Simulation summary

At the DFT (r2SCAN) level, LiAlGe₂P₄ in Pc, no. 7 shows a theoretical smallest direct gap of 1.67 eV.
At the DFT (r2SCAN) level, Zn(NH₂)₂ in I4̄3m, no. 217 shows a theoretical smallest direct gap of 2.34 eV.
At the r2SCAN+U level, NiV₂O₆ in Pmma, no. 51 shows a theoretical smallest direct gap of 2.33 eV.
According to hybrid DFT (HSE06), danburite (CaSi₂B₂O₈) has a theoretical smallest direct gap of 7.68 eV.
At the hybrid DFT (HSE06) level, ThCr2Si2-type BaZn₂P₂ shows a theoretical smallest direct gap of 0.99 eV and a theoretical SOC-corrected band gap of 0.52 eV.
According to hybrid DFT (HSE06), double perovskite Sr₂CaTeO₆ has a theoretical smallest direct gap of 5.57 eV, a crystal density of 5.24 g/cm³ and an energy relative to the most stable decomposition products of -32 meV/atom.
According to hybrid DFT (HSE06), Li₃SbO₄ in I4̄3m, no. 217 has a theoretical smallest direct gap of 4.55 eV.
According to hybrid DFT (HSE06), ZnBeSe2 in Pna21 has a theoretical smallest direct gap of 3.61 eV, a crystal density of 4.86 g/cm³ and an energy relative to the most stable decomposition products of 16 meV/atom.
According to hybrid DFT (HSE06), Y₂W₃O₁₂ in R3̄c, no. 167 has a theoretical smallest direct gap of 6.22 eV and a theoretical SOC-corrected band gap of 6.16 eV.
According to hybrid DFT (HSE06), Mg₃Sb₂As₂O₆F₆ in Fmm2, no. 42 has a theoretical smallest direct gap of 4.79 eV.
At the hybrid DFT (HSE06) level, K₄NaInS₄ in I222, no. 23 shows a theoretical smallest direct gap of 3.56 eV and a theoretical SOC-corrected band gap of 3.54 eV.
According to hybrid DFT (HSE06), SrMgBeN₂ in P1̄, no. 2 has a theoretical smallest direct gap of 2.93 eV, a theoretical SOC-corrected band gap of 2.78 eV, a crystal density of 3.78 g/cm³ and an energy relative to the most stable decomposition products of 109 meV/atom.
According to r2SCAN+rVV10, AgBiS2 in Pnma has a theoretical smallest direct gap of 1.49 eV.
At the r2SCAN+rVV10 level, Ba₂PtO₃ in Immm, no. 71 shows a theoretical smallest direct gap of 1.02 eV.
According to DFT (r2SCAN), Ra₃GaN₃ in Pnma, no. 62 has a theoretical smallest direct gap of 0.61 eV.
According to DFT (r2SCAN), α-B₆O has a theoretical smallest direct gap of 2.13 eV.
According to hybrid DFT (HSE06), Ga₂AlAs₃ in Pmn2₁, no. 31 has a theoretical smallest direct gap of 1.86 eV.
At the r2SCAN+rVV10 level, dimorphite (As₄S₃) in Pnma, no. 62 shows a theoretical smallest direct gap of 2.12 eV.
At the hybrid DFT (HSE06) level, MnC₄O₅N in C2/c, no. 15 shows a theoretical smallest direct gap of 3.80 eV.
According to hybrid DFT (HSE06), ordered Sn₀.₁₂₅Ge₀.₈₇₅ in I4̄2m, no. 121 has a theoretical smallest direct gap of 0.32 eV and a crystal density of 5.35 g/cm³. Experiment gives Sn0.125Ge0.875 (alloy, Fd-3m) a band gap of 0.49 eV (film, 4 K, photoluminescence peak).
At the hybrid DFT (HSE06) level, Th2O3Te in P4/nmm shows a theoretical smallest direct gap of 1.66 eV.
At the hybrid DFT (HSE06) level, olivine-type Ca₂SiSe₄ shows a theoretical smallest direct gap of 3.46 eV.
According to hybrid DFT (HSE06), TiSn₂O₄ in P4₂/mbc, no. 135 has a theoretical smallest direct gap of 1.97 eV. Experimentally, TiSn2O4 (P42/mbc) has a band gap of 1.5 eV (powder, surface photovoltage spectroscopy).
At the hybrid DFT (HSE06) level, ordered InAs₀.₆P₀.₄ in Imm2, no. 44 shows a theoretical smallest direct gap of 0.71 eV and a theoretical SOC-corrected band gap of 0.63 eV. As measured, InAs0.6P0.4 (alloy, F-43m) has a band gap of 0.79 eV (film, 77 K, photoluminescence).